Q: What does PET-MAD-S 1.6 (machine-learned potential) give for Ag2LaYS4 (I-4m2)?
A: The formation energy is -1.6 eV/atom.

Q: What does DFT (r2SCAN) give for GdAgOSe (P4/nmm)?
A: The lowest optical phonon at the zone centre (negative if imaginary) is 30.35 cm⁻¹.

Task: estimate the MACE-MPA-0 (machine-learned potential) result for Mn5Ga6 (Immm).
Answer: formation energy -0.1 eV/atom

Q: What does Stillinger-Weber (force field) give for trigonal ZnHg5S3Se3 (#156)?
A: The lowest optical phonon at the zone centre (negative if imaginary) is 25.64 cm⁻¹.

Task: estimate the DFT (r2SCAN) result for triclinic HfSiGe2O8 (#2) (P-1 configuration, 50% heteroatomic pairs).
Answer: hole mass (harmonic mean over directions) 1.547 m_e and energy relative to the C2/m order with 67% unlike pairs 17.99 meV/atom

Q: What does DFT (PBEsol) give for trigonal Mg6STe5 (#156)?
A: The bulk modulus is 38 GPa.

In experiments on unstrained Ni2ZrSi2 (I4/mmm), the volume is 13.61 Å³/atom (diffraction).
Task: estimate the DFT (PBEsol) result for tetragonal Ni2ZrSi2 (#139) ((001)-plane biaxial strain: +1%).
Answer: volume 14 Å³/atom

Task: estimate the r2SCAN+rVV10 result for monoclinic C3H6CrN2O6 (#11).
Answer: density 2.027 g/cm³, mean distance to the nearest neighbour 1.194 Å, lattice constant a 7.486 Å, lattice constant b 6.347 Å, lattice constant c 8.143 Å and β of the conventional cell 112.5 °

Task: estimate the SCAN result for trigonal Al2In4P3As3 (#156).
Answer: computed smallest direct gap 0.973 eV

Q: What does DFT (r2SCAN) give for MgMo5Se8 (F-43m) (on the lattice of MgCr5Se8)?
A: The computed smallest direct gap is 0.327 eV.

Q: What does optB88-vdW give for Co4PtAl5 (P4/mmm) (remark: doubtful: it includes the strain energy of another functional's geometry)?
A: The formation energy is -0.7 eV/atom.

Task: estimate the r2SCAN+D3(BJ) result for triclinic C7H8O2Se (#2).
Answer: mean electron effective mass 2.34 m_e